Simulation summary

r2SCAN predicts that CeCdPa$_2$O$_8$ (space group I$\bar{4}$m2) has a density-of-states mass of conduction electrons of 14 m_e, a CB effective density of states at room temperature of 1.3e+21 cm^-3, an energy difference between the first and second conduction bands of 0.00 eV, a hole effective mass of 1.5 m_e, a m*$_{DOS}$,h of 5.0 m_e and a N$_v$ at room temperature of 2.8e+20 cm^-3.
r2SCAN+U gives Mo$_2$O$_2$(PO$_4$)(P$_2$O$_7$) (space group P$\bar{1}$) a density-of-states mass of conduction electrons of 9.8 m_e, a CB effective density of states at room temperature of 7.7e+20 cm^-3, a gap to the next-higher conduction band in the same spin channel of 0.02 eV, an energy of the opposite-spin conduction band minimum above the CBM of 0.02 eV, a hole effective mass of 4.2 m_e and a m*$_{DOS}$,h of 4.9 m_e.
r2SCAN predicts that AcUPO$_2$ (space group Cmcm) has a density-of-states mass of conduction electrons of 2.1 m_e, a CB effective density of states at room temperature of 7.7e+19 cm^-3, a gap to the next-higher conduction band in the same spin channel of 0.00 eV, a hole effective mass of 0.34 m_e, a m*$_{DOS}$,h of 1.2 m_e and a N$_v$ at room temperature of 3.5e+19 cm^-3.
r2SCAN predicts that Ag2S (space group Cmcm) has a density-of-states mass of conduction electrons of 0.52 m_e, a CB effective density of states at room temperature of 9.3e+18 cm^-3, an energy difference between the first and second conduction bands of 0.13 eV, a hole effective mass of 0.62 m_e, a m*$_{DOS}$,h of 3.2 m_e and a N$_v$ at room temperature of 1.4e+20 cm^-3. In the lab, Ag2S (β) shows a hole mass of 0.23 m_e.
r2SCAN+rVV10 predicts that RbPbSb (space group P6$_3$mc) has a density-of-states mass of conduction electrons of 0.54 m_e, a CB effective density of states at room temperature of 9.9e+18 cm^-3, an energy difference between the first and second conduction bands of 0.03 eV, a hole effective mass of 0.36 m_e, a m*$_{DOS}$,h of 1.2 m_e and a N$_v$ at room temperature of 3.2e+19 cm^-3.
r2SCAN predicts that LaInWO6 (space group P-31c) has a density-of-states mass of conduction electrons of 0.99 m_e, a CB effective density of states at room temperature of 2.5e+19 cm^-3, an energy difference between the first and second conduction bands of 0.03 eV, a hole effective mass of 5.1 m_e, a m*$_{DOS}$,h of 7.2 m_e and a N$_v$ at room temperature of 4.9e+20 cm^-3.
r2SCAN+rVV10 gives K3Ac2BiSe6 (space group C2/m) a density-of-states mass of conduction electrons of 2.8 m_e, a CB effective density of states at room temperature of 1.2e+20 cm^-3, an energy difference between the first and second conduction bands of 0.02 eV, a hole effective mass of 3.3 m_e, a m*$_{DOS}$,h of 8.3 m_e and a N$_v$ at room temperature of 6e+20 cm^-3.
r2SCAN predicts that PbS$_2$ (lead disulfide) (space group I4/mcm) has a density-of-states mass of conduction electrons of 0.48 m_e, a CB effective density of states at room temperature of 8.3e+18 cm^-3, an energy difference between the first and second conduction bands of 1.44 eV, a hole effective mass of 0.21 m_e, a m*$_{DOS}$,h of 0.21 m_e and a N$_v$ at room temperature of 2.4e+18 cm^-3.
r2SCAN gives GaKP₂O₇ (space group P2₁/c) a density-of-states mass of conduction electrons of 0.51 m_e, a CB effective density of states at room temperature of 9e+18 cm^-3, an energy difference between the first and second conduction bands of 1.18 eV, a hole effective mass of 4.1 m_e, a m*$_{DOS}$,h of 4.5 m_e and a N$_v$ at room temperature of 2.4e+20 cm^-3.
r2SCAN predicts that KNa3F4 (space group Cmmm) has a density-of-states mass of conduction electrons of 0.57 m_e, a CB effective density of states at room temperature of 1.1e+19 cm^-3, an energy difference between the first and second conduction bands of 3.22 eV, a hole effective mass of 6.0 m_e, a m*$_{DOS}$,h of 9.0 m_e and a N$_v$ at room temperature of 6.8e+20 cm^-3.
r2SCAN+rVV10 predicts that C$_7$H$_{16}$N$_6$O$_3$ (space group P$\bar{1}$) has a density-of-states mass of conduction electrons of 2.1 m_e, a CB effective density of states at room temperature of 7.4e+19 cm^-3, an energy difference between the first and second conduction bands of 0.22 eV, a hole effective mass of 10 m_e, a m*$_{DOS}$,h of 10 m_e and a N$_v$ at room temperature of 8.2e+20 cm^-3.
r2SCAN+U predicts that Fe$_3$(PO$_4$)$_2$(OH)$_3$ (space group Pbcn) has a density-of-states mass of conduction electrons of 35 m_e, a CB effective density of states at room temperature of 5.2e+21 cm^-3, a gap to the next-higher conduction band in the same spin channel of 0.00 eV, a hole effective mass of 12 m_e, a m*$_{DOS}$,h of 8.1 m_e and a N$_v$ at room temperature of 5.8e+20 cm^-3.
r2SCAN+U predicts that Fe6O7F5 (space group P1) has a density-of-states mass of conduction electrons of 1.9 m_e, a CB effective density of states at room temperature of 6.5e+19 cm^-3, a gap to the next-higher conduction band in the same spin channel of 1.67 eV, an energy of the opposite-spin conduction band minimum above the CBM of 1.35 eV, a hole effective mass of 4.0 m_e and a m*$_{DOS}$,h of 4.9 m_e.
r2SCAN predicts that SrGeO3 (space group P-1) has a density-of-states mass of conduction electrons of 0.43 m_e, a CB effective density of states at room temperature of 7.1e+18 cm^-3, an energy difference between the first and second conduction bands of 1.18 eV, a hole effective mass of 7.3 m_e, a m*$_{DOS}$,h of 11 m_e and a N$_v$ at room temperature of 9.6e+20 cm^-3.
r2SCAN predicts that Cu$_2$O (red copper oxide) (space group I4$_1$/amd) has a density-of-states mass of conduction electrons of 0.91 m_e, a CB effective density of states at room temperature of 2.2e+19 cm^-3, an energy difference between the first and second conduction bands of 1.84 eV, a hole effective mass of 2.7 m_e, a m*$_{DOS}$,h of 16 m_e and a N$_v$ at room temperature of 1.6e+21 cm^-3. As measured, Cu2O (cuprite, Pn-3m) has a hole mass of 0.58 m_e.
r2SCAN+rVV10 predicts that InCl3 (space group R-3) has a density-of-states mass of conduction electrons of 0.55 m_e, a CB effective density of states at room temperature of 1e+19 cm^-3, an energy difference between the first and second conduction bands of 0.71 eV, a hole effective mass of 6.2 m_e, a m*$_{DOS}$,h of 21 m_e and a N$_v$ at room temperature of 2.5e+21 cm^-3.
r2SCAN+rVV10 gives DyCdInCl$_6$ (space group P$\bar{3}$1c) a density-of-states mass of conduction electrons of 0.73 m_e, a CB effective density of states at room temperature of 1.6e+19 cm^-3, an energy difference between the first and second conduction bands of 0.14 eV, a hole effective mass of 1.3 m_e, a m*$_{DOS}$,h of 2.0 m_e and a N$_v$ at room temperature of 7e+19 cm^-3.
r2SCAN+rVV10 predicts that K4Y3NpS8 (space group R-3m) has a density-of-states mass of conduction electrons of 0.65 m_e, a CB effective density of states at room temperature of 1.3e+19 cm^-3, a gap to the next-higher conduction band in the same spin channel of 0.01 eV, an energy of the opposite-spin conduction band minimum above the CBM of 0.13 eV, a hole effective mass of 2.1 m_e and a m*$_{DOS}$,h of 2.7 m_e.
r2SCAN predicts that La$_3$UO$_6$Cl$_3$ (space group P6$_3$/m) has a density-of-states mass of conduction electrons of 5.8 m_e, a CB effective density of states at room temperature of 3.5e+20 cm^-3, an energy difference between the first and second conduction bands of 0.00 eV, a hole effective mass of 1.8 m_e, a m*$_{DOS}$,h of 1.6 m_e and a N$_v$ at room temperature of 5e+19 cm^-3.
r2SCAN predicts that La2WO6 (space group P21/c) has a density-of-states mass of conduction electrons of 2.2 m_e, a CB effective density of states at room temperature of 8.3e+19 cm^-3, an energy difference between the first and second conduction bands of 0.20 eV, a hole effective mass of 5.8 m_e, a m*$_{DOS}$,h of 8.6 m_e and a N$_v$ at room temperature of 6.4e+20 cm^-3.
r2SCAN+U predicts that ZnInTiF$_6$ (space group C2/c) has a density-of-states mass of conduction electrons of 23 m_e, a CB effective density of states at room temperature of 2.7e+21 cm^-3, a gap to the next-higher conduction band in the same spin channel of 0.00 eV, an energy of the opposite-spin conduction band minimum above the CBM of 0.60 eV, a hole effective mass of 35 m_e and a m*$_{DOS}$,h of 16 m_e.
r2SCAN predicts that MgSc$_2$O$_4$ (space group Fd$\bar{3}$m) has a density-of-states mass of conduction electrons of 1.5 m_e, a CB effective density of states at room temperature of 4.7e+19 cm^-3, an energy difference between the first and second conduction bands of 0.00 eV, a hole effective mass of 2.7 m_e, a m*$_{DOS}$,h of 6.9 m_e and a N$_v$ at room temperature of 4.5e+20 cm^-3.
r2SCAN+rVV10 predicts that Sr5As2OS (space group P4/mmm) has a density-of-states mass of conduction electrons of 0.39 m_e, a CB effective density of states at room temperature of 6.1e+18 cm^-3, an energy difference between the first and second conduction bands of 0.38 eV, a hole effective mass of 0.45 m_e, a m*$_{DOS}$,h of 1.1 m_e and a N$_v$ at room temperature of 3e+19 cm^-3.
r2SCAN+rVV10 gives Tl$_2$LaAcS$_4$ (space group P2/m) a density-of-states mass of conduction electrons of 2.5 m_e, a CB effective density of states at room temperature of 9.9e+19 cm^-3, an energy difference between the first and second conduction bands of 0.03 eV, a hole effective mass of 0.44 m_e, a m*$_{DOS}$,h of 0.45 m_e and a N$_v$ at room temperature of 7.5e+18 cm^-3.